Computed values

Compound  Symmetry  System  observed  Theory  Remark  Result
ordered Al0.5Ga0.5N  P3m1, no. 156  -  -  SevenNet-0 (machine-learned potential)  -  mean atomic volume 11 Å3/atom
Mg3P2  Pn-3m, no. 224  -  volume 20.75 Å³/atom (diffraction)  PET-OMat-S (machine-learned potential)  -  mean atomic volume 22 Å3/atom
Ni3Al5  P4/mmm, no. 123  +2% biaxial strain in the (001) plane, other dimensions held  -  DFT-LDA  -  calculated band gap Eg 0.0 eV
YSc2In2N5  Cmcm  -  -  r2SCAN+rVV10  -  effective mass of electrons 0.41 m₀
Sc2Ni2N3Br3  P-6m2, no. 187  on the lattice of Sc2Ni2N3Cl3  -  DFT (PBE)  -  average distance from each atom to its closest neighbor 2.137 Å; average distance from the Br site to its first coordination shell 2.527 Å
NiZr  Pm-3m  -  -  DFT (r2SCAN)  -  density of states within about 0.2 eV of the Fermi energy 1.039 states/eV per atom; avg. Fermi velocity vF 4.590 10⁵ m/s
AlB2N3  Fmm2, no. 42  -  -  vdW-DF-cx  -  mean atomic volume 10 Å3/atom
Sr2TiSnO6  Pmm2, no. 25  -  -  rigid-ion Morse (force field)  doubtful  mean atomic volume 13 Å3/atom